DFT results

With r²SCAN, we obtain for trigonal Al10TiNb [#149] (remark: doubtful) a mean density of states in a window of roughly ±0.4 eV centred on E_F of 0.586 states/eV per atom. With GGA-PBEsol, we obtain for Hf6O [P-31c] (+2% biaxial strain in the (0001) plane) a mean density of states in a window of roughly ±0.4 eV centred on E_F of 0.615 states/eV per atom, a strain energy per atom of 12.07 meV/atom and an average in-plane stress (tensile positive) of 4.992 GPa. With GGA-PBEsol, we obtain for monoclinic Fe3Na3GeO8 [#10] (remark: doubtful) a mean density of states in a window of roughly ±0.4 eV centred on E_F of 0.547 states/eV per atom and a maximum site-projected spin moment of 3.670 Bohr magnetons. With LDA, we obtain for monoclinic ordered Ta0.5Nb0.5N [#10] (6 GPa) a mean density of states in a window of roughly ±0.4 eV centred on E_F of 0.412 states/eV per atom. Calculations on monoclinic ordered SnMoS1.5Te2.5 [#6] with r²SCAN (remark: doubtful) yield a mean density of states in a window of roughly ±0.4 eV centred on E_F of 0.317 states/eV per atom. With optB88-vdW, we obtain for monoclinic ordered VTa0.5Nb0.5O4 [#12] a mean density of states in a window of roughly ±0.4 eV centred on E_F of 0.546 states/eV per atom, a spin polarisation near the Fermi level of 85.85 % and a maximum site-projected spin moment of 1.635 Bohr magnetons. Calculations on hexagonal Hf3CN2 [#182] with GGA-PBEsol yield a mean density of states in a window of roughly ±0.4 eV centred on E_F of 0.274 states/eV per atom. With GGA-PBE, we obtain for monoclinic SnSi4C [#8] ((010) biaxial strain, ε = -0.75%) (remark: doubtful) a mean density of states in a window of roughly ±0.4 eV centred on E_F of 0.113 states/eV per atom. With LDA, we obtain for trigonal Al4Ga2N3Sb3 [#156] (1 GPa) a mean density of states in a window of roughly ±0.4 eV centred on E_F of 0.289 states/eV per atom. Calculations on rhombohedral CrZr2HfF12 [#166] ((0001) biaxial strain, ε = +1.2%) with GGA-PBEsol yield a mean density of states in a window of roughly ±0.4 eV centred on E_F of 0.551 states/eV per atom, a spin polarisation near the Fermi level of -2.67 %, a maximum site-projected spin moment of 3.950 Bohr magnetons, a strain energy per atom of 0.514 meV/atom and an average in-plane stress (tensile positive) of 0.395 GPa. With SCAN, we obtain for monoclinic Si6Ge3CSn2 [#8] ((001) biaxial strain, ε = -2.25%) a mean density of states in a window of roughly ±0.4 eV centred on E_F of 0.112 states/eV per atom. Calculations on trigonal Al2Ta3Ti3C4 [#156] ((10-10) biaxial strain, ε = +0.5%) with GGA-PBE yield a mean density of states in a window of roughly ±0.4 eV centred on E_F of 0.321 states/eV per atom, a strain energy per atom of 0.629 meV/atom and an average in-plane stress (tensile positive) of 1.994 GPa. With r²SCAN, we obtain for monoclinic TiNbCN [#8] (remark: doubtful: two programs disagree under PBEsol) a mean density of states in a window of roughly ±0.4 eV centred on E_F of 0.335 states/eV per atom. Calculations on trigonal HfSeTe [#156] with PBE+D3(BJ) yield a mean density of states in a window of roughly ±0.4 eV centred on E_F of 0.207 states/eV per atom. With GGA-PBE, we obtain for tetragonal Bi2LaLiO7 [#119] (+1.8% shear deformation between [100] and [001]) (remark: doubtful) a mean density of states in a window of roughly ±0.4 eV centred on E_F of 0.164 states/eV per atom. Calculations on MoVS4 [P-3m1] with LDA yield a mean density of states in a window of roughly ±0.4 eV centred on E_F of 0.386 states/eV per atom, a spin polarisation near the Fermi level of -3.11 % and a maximum site-projected spin moment of 0.168 Bohr magnetons. Calculations on trigonal Al10WNb [#149] ((0001) biaxial strain, ε = +1%) with PW91 (remark: doubtful) yield a mean density of states in a window of roughly ±0.4 eV centred on E_F of 0.295 states/eV per atom. Calculations on tetragonal IrTiSr2O6 [#87] with r²SCAN (remark: doubtful: the average over energy may be far from the value at the Fermi level itself, and can even change the other way) yield a mean density of states in a window of roughly ±0.4 eV centred on E_F of 0.358 states/eV per atom. Calculations on a free-standing 2D crystal of CuO with rSCAN yield a mean density of states in a window of roughly ±0.4 eV centred on E_F of 0.426 states/eV per atom. Calculations on orthorhombic V2WNbGe8 [#47] with PBE+rVV10L yield a mean density of states in a window of roughly ±0.4 eV centred on E_F of 0.394 states/eV per atom. Calculations on trigonal Nb4TaZrN6 [#156] with PW91 yield a mean density of states in a window of roughly ±0.4 eV centred on E_F of 0.450 states/eV per atom. In the lab, Fe2Ti (P63/mmc) shows an ordered moment of 1.4 μB (for Fe, the largest, on the 6h site, at 4 K). With GGA-PBEsol, we obtain for C14 Laves phase Fe2Ti [#194] (+2% biaxial strain in (11-20), no Poisson relaxation) a mean density of states in a window of roughly ±0.4 eV centred on E_F of 1.232 states/eV per atom, a spin polarisation near the Fermi level of -8.71 %, a maximum site-projected spin moment of 1.398 Bohr magnetons and an average in-plane stress (tensile positive) of 5.525 GPa. With r²SCAN, we obtain for alpha-Ta5Si3 ((001) biaxial strain, ε = -1.6%) a mean density of states in a window of roughly ±0.4 eV centred on E_F of 0.352 states/eV per atom, a strain energy per atom of 11.82 meV/atom and an average in-plane stress (tensile positive) of -7.545 GPa. With vdW-DF, we obtain for TaSi5Ge6 [P-4m2] (at 4 GPa) a mean density of states in a window of roughly ±0.4 eV centred on E_F of 0.303 states/eV per atom. Calculations on trigonal Pt3Ti2Se10 [#164] with GFN1-xTB (tight binding) yield a mean density of states in a window of roughly ±0.4 eV centred on E_F of 0.830 states/eV per atom. Calculations on tetragonal Mo5Si3 [#140] ((110) biaxial strain, ε = +3%) with r²SCAN yield a mean density of states in a window of roughly ±0.4 eV centred on E_F of 0.632 states/eV per atom. Calculations on monoclinic TiWHf2O8 [#6] ((001) biaxial strain, ε = -2.4%) with revPBE yield a mean density of states in a window of roughly ±0.4 eV centred on E_F of 0.321 states/eV per atom, a spin polarisation near the Fermi level of 27.55 % and a maximum site-projected spin moment of 0.344 Bohr magnetons. Calculations on rhombohedral Hf2CN [#166] with GGA-PBEsol yield a mean density of states in a window of roughly ±0.4 eV centred on E_F of 0.222 states/eV per atom. With GFN1-xTB (tight binding), we obtain for orthorhombic MoW2TaS8 [#25] a mean density of states in a window of roughly ±0.4 eV centred on E_F of 0.375 states/eV per atom. Calculations on monoclinic VTaTi6C4 [#8] (6 GPa) with GGA-PBE yield a mean density of states in a window of roughly ±0.4 eV centred on E_F of 0.632 states/eV per atom. With GGA-PBEsol, we obtain for Ti3C2Ge [P63/mmc] (at 4.5 GPa) a mean density of states in a window of roughly ±0.4 eV centred on E_F of 0.298 states/eV per atom. With LDA, we obtain for rhombohedral Co7Mo3W3 [#160] (uniaxial strain ε = +3% along [0001]) a mean density of states in a window of roughly ±0.4 eV centred on E_F of 1.184 states/eV per atom, a spin polarisation near the Fermi level of -3.36 % and a maximum site-projected spin moment of 0.762 Bohr magnetons.